- WSSe (space group P3m1), +1.5% strain along [112̄0], no Poisson relaxation: GFN1-xTB (tight binding) calculated smallest direct gap 1.243 eV [experimental value: WSSe (alloy, P63/mmc): optical gap 1.77 eV (1 layer, micro-photoluminescence peak)]
- YBiSbO₄Br (space group I4/mmm): HSE06@PBE calculated smallest direct gap 2.579 eV
- HfSn₂SiO₈ (space group C2/m): HSE06@PBE calculated smallest direct gap 3.896 eV
- Pb₃ZrTi₂O₉ (space group Pm): HSE06 hybrid DFT calculated smallest direct gap 3.530 eV
- ZrPI (space group P3m1): HSE06 hybrid DFT calculated smallest direct gap 2.426 eV
- bismuth scandate (BiScO₃) (space group P3m1): GW (G0W0 from LDA) calculated smallest direct gap 2.265 eV
- CsPbClBr₂ (space group P4/mmm): WC calculated smallest direct gap 1.525 eV [experimental value: CsPbClBr2 (alloy, Pnma): band gap 2.59 eV]
- 2H-tungsten ditelluride, biaxially strained by -4.5% in the (0001) plane, cell otherwise fixed: vdW-DF2 calculated smallest direct gap 1.102 eV
- ordered AlIn₀.₅Ga₀.₅O₃ (space group P3̄m1), biaxially strained by +1.6% in the (0001) plane, cell otherwise fixed: HSE06@PBE calculated smallest direct gap 3.916 eV
- ordered BaZr₀.₅Ti₀.₅O₃ (space group Pmm2), at 3 GPa: HSE06 hybrid DFT calculated smallest direct gap 4.283 eV
- Sr2TiSnO6 (space group P4/mbm), on the lattice of Sr2HfSnO6: DFT (PBE) calculated smallest direct gap 1.818 eV
- In₃GaAl₂N₆ (space group P3m1): HSE06@PBE calculated smallest direct gap 1.418 eV
- ordered GaP₀.₈₇₅As₀.₁₂₅ (space group R3), under biaxial strain of +1% in the (0001) plane: HSE06@PBE (remark: doubtful: the step to a band edge, which was taken from another method's bands, may not hold here) calculated smallest direct gap 0.335 eV
- Cs₃TaO₈ (space group I4̄2m), at the lattice parameters of Rb₃TaO₈: HSE06@PBE calculated smallest direct gap 5.718 eV
- CSi₂O₆ (space group C222), at 2 GPa: HSE06 hybrid DFT calculated smallest direct gap 8.059 eV
- ScInAl2N4 (space group P3m1), -1% biaxial strain in the (10-10) plane: HSE06 hybrid DFT calculated smallest direct gap 2.721 eV
- cubic diamond (carbon), ε_[110] = -1.5%, uniaxial: PBE0@PBE calculated smallest direct gap 7.327 eV [experimental value: C (Fd-3m): smallest direct gap 7.06 eV (extrapolated to 0 K, by spectroscopic ellipsometry, on type IIa diamond, or 7.14 eV by another analysis of the spectra)]
- cubic BTO (space group Pm3̄m), under biaxial strain of -2.4% in the (001) plane: PBE0 calculated smallest direct gap 4.058 eV [experimental value: unstrained BaTiO3 (Pm-3m): band gap 3.41 eV (thermal gap from high-temperature equilibrium conductivity (above 600 C), conductivity minimum vs PO2)]
- CaAl₂ZrO₆ (space group P4/mmm), at the lattice parameters of PbAl₂ZrO₆: revPBE calculated smallest direct gap 2.432 eV
- AuScI₄ (space group C2/m), at 3 GPa: rSCAN calculated smallest direct gap 0.424 eV
- ScAlN2 (space group P3m1): HSE06 hybrid DFT calculated smallest direct gap 4.173 eV
- ordered Mg₀.₅Cd₀.₂₅Zn₀.₂₅O (space group P3m1), under biaxial strain of +3.6% in the (112̄0) plane: HSE06@PBE calculated smallest direct gap 1.960 eV
- La₂ScAlO₆ (space group P4/mmm): mBJ calculated smallest direct gap 3.335 eV
- zinc sulphide (ZnS) (space group P6₃mc), relaxed from P63mc polymorph 1: revPBE calculated smallest direct gap 2.132 eV [experimental value: ZnS (sphalerite, F-43m): band gap 3.6 eV (at Γ)]